PdAl3Bi3 (space group I4mm) (on the lattice of PdIn3Bi3) was studied in PBEsol (remark: doubtful: a control may not isolate what it is meant to, or may not be quite as described), where its N(E) within ~0.2 eV of EF equals 0.524 states/eV per atom.

C13H9NSe (space group P212121) (at a pressure of 4 GPa) was studied in HSE06+D3(BJ) (remark: doubtful: the cell isn't fully relaxed), where its volume per atom equals 8.7 Å³/atom. In the lab, C13H9NSe (P212121) at ambient pressure shows a volume of 10.91 Å³/atom (163 K, diffraction).

Within r2SCAN, Ti4Ru6Bi2SbAs (space group Cm) (-1% biaxial strain in the (001) plane) is found to have a strain energy per atom of 3.566 meV/atom and a mean in-plane stress (negative in compression) of -3.162 GPa.

Within AM05, Mg2CuAs2O8 (space group P-1) (remark: doubtful: it includes the strain energy of another functional's geometry) is found to have a ΔEf of -1.50 eV/atom.

Within optB88-vdW, Zr5C4O (space group R-3m) is found to have a N(E) within ~0.2 eV of EF of 0.310 states/eV per atom.

Pb2SnZnTe4 (space group P4/mmm) was studied in PET-MAD-S 1.6 (machine-learned potential), where its minimum optical phonon frequency ω_min at the Γ point (imaginary modes negative) equals -100.7 cm^-1.

Li3SbSSe3 (space group R3m) was studied in PBEsol, where its density equals 2.813 g/cc, its mean nearest-neighbour distance equals 2.451 Å, its lattice parameter a equals 8.685 Å, its lattice parameter c equals 11.16 Å and its average Sb-site bond length (4 nearest neighbors) equals 2.445 Å.

RbNCO (space group R3m) (using the KNCO cell parameters) was studied in vdW-DF2, where its minimum optical phonon frequency ω_min at the Γ point (imaginary modes negative) equals 156.7 cm^-1.

Within PBEsol, RuCu3Al3 (space group R3m) is found to have a N(E) within ~0.2 eV of EF of 0.527 states/eV per atom.

Within vdW-DF2, Mn4GeC2As (space group P-6m2) is found to have a ΔEf of 0.04 eV/atom.

Within WC, ScTa4Fe5 (space group P4/mmm) is found to have a ΔEf of -0.22 eV/atom.

GaAlBSb3 (space group Cm) (P1 order with 57% unlike pairs) was studied in HSE06, where its density equals 5.231 g/cc, its mean nearest-neighbour distance equals 2.433 Å, its lattice parameter a equals 7.141 Å, its cell parameter along the b axis equals 12.38 Å, its lattice parameter c equals 7.201 Å and its conventional unit-cell parameter β equals 109.4 deg.

Within HSE06, chalcopyrite magnesium germanium diphosphide (at a pressure of 6 GPa) is found to have a relative change in volume ΔV/V0 of -6.920 %.

NiAgAl2 (space group Fm-3m) was studied in HSE06 (remark: without LO-TO splitting), where its highest Γ-point phonon frequency equals 275 cm^-1.

Within HSE06, Ru2CuAl6 (space group C2/c) (uniaxially strained by -1% along [010]) is found to have a volume per atom of 16.4 Å³/atom.

CuCd2GaS4 (space group Pmn21) was studied in r2SCAN, where its volume per atom equals 21.8 Å³/atom.

Within HSE06, TaNi4 (space group R-3m) (remark: doubtful) is found to have a ΔEf of 0.15 eV/atom.

Within PET-OMat-S (machine-learned potential), ordered CuGa0.2Al0.8 (space group P4/mmm) (remark: without LO-TO splitting) is found to have a highest Γ-point phonon frequency of 354 cm^-1.

Within AM05, double perovskite strontium aluminum niobate ((001) biaxial strain, ε = +1.5%) is found to have a conduction-band effective mass of 0.88 m0.

Within HSE06, ordered Mg0.4Cd0.4Zn0.2Se (space group Imm2) (using the Mg2Cd2ZnS5 cell parameters) is found to have a calculated smallest valence-to-conduction band gap at the same k-point of 2.875 eV and a median photon energy hν for optical transitions of 7.098 eV.

Within GFN1-xTB (tight binding), ordered Si0.5Ge0.5 (space group P-4m2) (remark: doubtful: the gap is so narrow that the bands may be crossed or inverted) is found to have a calculated band-gap energy of 0.12 eV. When Si0.5Ge0.5 (alloy, amorphous) is measured, the optical gap is 1.43 eV (film, hydrogenated a-Si,Ge:H, about 50 at.% Ge, magnetron sputtered, Tauc plot).

Within r²SCAN+D3(BJ), ZrP2O6H2 (space group P-3m1) (-0.8% biaxial strain in the (0001) plane) is found to have a volume per atom of 12.3 Å³/atom. Measurements on unstrained ZrP2O6H2 (P-3m1) find a volume of 12.89 Å³/atom (diffraction).

Cu2HgSiSeTe3 (space group Cm) was studied in HSE03, where its calculated smallest valence-to-conduction band gap at the same k-point equals 0.616 eV.

Li2CaMgI6 (space group R3) was studied in HSE06, where its volume per atom equals 33.7 Å³/atom.